Crystal & Space group & Functional & Remark & Result & lab value \\
\hline
S$_8$Sc$_5$Y$_3$ & R$\bar{3}$m, no. 166 & DFT (r2SCAN) & - & elastic constant (C11) 169 GPa; elastic constant (C12) 56.1 GPa; elastic constant (C13) 82.3 GPa; elastic constant (C33) 146 GPa; elastic constant (C44) 82.0 GPa; elastic constant (C14) -35.0 GPa & - \\
Cs$_2$RbSb$_2$Sn & Ibam, no. 72 & r²SCAN+rVV10 & - & mean Bader charge (Cs) 0.69 e; mean Bader charge (Rb) 0.69 e; mean Bader charge (Sn) 0.21 e; mean Bader charge (Sb) -1.14 e & - \\
BiNi$_2$SbSr & P2$_1$/m, no. 11 & DFT (r2SCAN) & - & colour CIELAB (L*) 66; colour CIELAB (a*) 10; colour CIELAB (b*) 2; colour CIELAB (C*) 10 & - \\
Cu$_2$F$_8$KSn & P$\bar{1}$, no. 2 & r²SCAN+U & - & energy of formation -2.30 eV/atom & - \\
Cu$_4$FeGe$_2$S$_7$ & C2, no. 5 & DFT (r2SCAN) & - & electron mass (at 2° from the normal to the bc plane) 4.2 m_e; electron mass (at 2° from c) 9.4 m_e; electron mass (along b) 13 m_e & - \\
O$_6$Si$_2$Zr & C2/c, no. 15 & DFT (r2SCAN) & - & elastic constant (C11) 170 GPa; elastic constant (C12) 82.9 GPa; elastic constant (C13) 40.2 GPa; elastic constant (C22) 182 GPa; elastic constant (C23) 59.5 GPa; elastic constant (C33) 191 GPa & - \\
YN (yttrium(III) nitride) & P6$_3$/mmc, no. 194 & DFT (r2SCAN) & - & shear modulus 55.4 GPa; Young's modulus 146 GPa; Poisson ratio 0.32; density 4.98 g/cm³; hydrostatic bulk modulus 137 GPa; universal anisotropy index 3.7 & YN (Fm-3m): density = 5.89 g/cm³ (X-ray density) \\
Ta$_2$C (ditantalum carbide) & Pnnm, no. 58 & DFT (r2SCAN) & metallic, and in good metals electrons carry most of the heat & electronic thermal conductivity by Wiedemann Franz at 300 K 35 W/(m K); bulk over shear modulus 1.81; longitudinal sound speed 5.64 km/s; transverse sound speed 3.18 km/s; mean sound speed 3.53 km/s; Debye temperature 439 K; minimum lattice thermal conductivity 1.2 W/(m K) & - \\
MgNiZn & I4mm, no. 107 & DFT (r2SCAN) & - & energy of formation -0.15 eV/atom & - \\
SrScPt2Cu & I-4m2 & DFT (r2SCAN) & - & interband ε2 (0.5 eV) 51; interband ε2 (0.75 eV) 33; interband ε2 (1 eV) 23; interband ε2 (1.25 eV) 17; interband ε2 (1.5 eV) 21; interband ε2 (2 eV) 14 & - \\
Ca$_3$Ga$_4$Mg$_7$ & C2/m, no. 12 & DFT (r2SCAN) & metallic, and in good metals electrons carry most of the heat & bulk over shear modulus 1.57; longitudinal sound speed 5.22 km/s; transverse sound speed 3.06 km/s; mean sound speed 3.39 km/s; Debye temperature 354 K; minimum lattice thermal conductivity 0.77 W/(m K) & - \\
FeGaNi$_6$ & P4/mmm, no. 123 & DFT (r2SCAN) & - & bulk modulus 206 GPa & - \\
AuNbPd$_4$ & C2/m, no. 12 & DFT (r2SCAN) & - & nearest neighbours (Pd–Pd) 2.75 Å; nearest neighbours (Nb–Pd) 2.78 Å; nearest neighbours (Pd–Au) 2.79 Å & - \\
Ag$_2$IrLa$_4$Pt & P2/m, no. 10 & DFT (r2SCAN) & - & states at the Fermi level 0.71 per eV per atom & - \\
Rb2DyTmSe4 & P2/m & r²SCAN+rVV10 & - & energy of formation -2.03 eV/atom & - \\
O$_6$RhSr$_2$Zr & P$\bar{1}$, no. 2 & DFT (r2SCAN) & - & plasma frequency 1.85 eV; rms Fermi velocity 2.13 ×10⁵ m/s; resistivity times mean free path 32.1 ×10⁻¹⁶ Ω m²; lowest plasma frequency 1.81 eV; highest plasma frequency 1.89 eV; resistivity times mean free path along best axis 31.1 ×10⁻¹⁶ Ω m² & - \\
CaCoH$_6$Li & F$\bar{4}$3m, no. 216 & r²SCAN with spin–orbit coupling & - & valence split off energy 0.10 eV; valence spin splitting 0.00 meV; conduction spin splitting 0.00 meV & - \\
AgBr$_6$Sb & P4$_2$/m, no. 84 & r²SCAN+rVV10 & - & mean Bader basin volume (Ag) 20.5 Å³; mean Bader basin volume (Sb) 15.2 Å³; mean Bader basin volume (Br) 33.5 Å³ & - \\
AuK$_3$LiO$_4$ & C2/c, no. 15 & DFT (r2SCAN) & - & volume 16.3 Å³/atom & - \\
CeRhSn$_2$ & Cmcm, no. 63 & DFT (r2SCAN) & - & calculated band gap 0.00 eV & band gap = 0 eV (a metal, no gap) \\
KAuO$_2$ (potassium aurate(III)) & Pmmm, no. 47 & DFT (r2SCAN) & - & nearest neighbours (Au–O) 2.01 Å; nearest neighbours (K–O) 2.83 Å & - \\
Pd6Ag5As & Immm & DFT (r2SCAN) & - & interband ε2 (0.5 eV) 71; interband ε2 (0.75 eV) 53; interband ε2 (1 eV) 36; interband ε2 (1.25 eV) 29; interband ε2 (1.5 eV) 22; interband ε2 (2 eV) 16 & - \\
AgBa$_4$CuO$_6$ & Cmcm, no. 63 & r²SCAN shifted to the HSE06 gap & - & refractive index at 589 nm (along a) 2.47; refractive index at 589 nm (along b) 2.79; refractive index at 589 nm (along c) 2.61 & - \\
AuBaGe$_3$Sr & Fmmm, no. 69 & DFT (r2SCAN) & - & interband ε2 (0.5 eV) 26; interband ε2 (0.75 eV) 30; interband ε2 (1 eV) 17; interband ε2 (1.25 eV) 14; interband ε2 (1.5 eV) 14; interband ε2 (2 eV) 17 & - \\
K4BaP2S8 & Ibam & r²SCAN+rVV10 & - & distance to the next valence band 0.00 eV & - \\
Zr2Ni3CuAl2 & P3m1 & DFT (r2SCAN) & - & mean interband ε2 from 800 to 2500 nm 26 & - \\
C$_{13}$H$_9$NO$_2$ & P2$_1$, no. 4 & r²SCAN+rVV10 & - & mean electron mass 8.40 m_e & - \\
dipotassium rhodizonate (C$_3$KO$_3$) & - & r²SCAN with spin–orbit coupling & - & valence spin splitting 0.00 meV; valence spin splitting coefficient α 0.00 eV Å; conduction spin splitting 0.00 meV; conduction spin splitting coefficient α 0.00 eV Å & - \\
Hf$_3$PTe$_3$ & I4$_1$32, no. 214 & DFT (r2SCAN) & - & electrons per atom (filled shells, Hf 5d) 3.1; band centre from the Fermi level (filled shells, Hf 5d) -3.29 eV; electrons per atom (filled shells, P 3p) 3.7; band centre from the Fermi level (filled shells, P 3p) -4.78 eV; electrons per atom (filled shells, Te 5s) 1.7; band centre from the Fermi level (filled shells, Te 5s) -11.77 eV & - \\
Al$_3$La$_2$RhSi$_2$Y & Amm2, no. 38 & DFT (r2SCAN) & - & calculated band gap 0.00 eV & - \\
Ga$_3$In$_2$Zn & Cm, no. 8 & DFT (r2SCAN) & metallic, and in good metals electrons carry most of the heat & bulk over shear modulus 3.71; longitudinal sound speed 3.25 km/s; transverse sound speed 1.45 km/s; mean sound speed 1.63 km/s; Debye temperature 178 K; minimum lattice thermal conductivity 0.46 W/(m K) & - \\
KAg2NiCl8 & P-1 & r²SCAN+U+rVV10 & - & net moment 0.00 μB/atom & - \\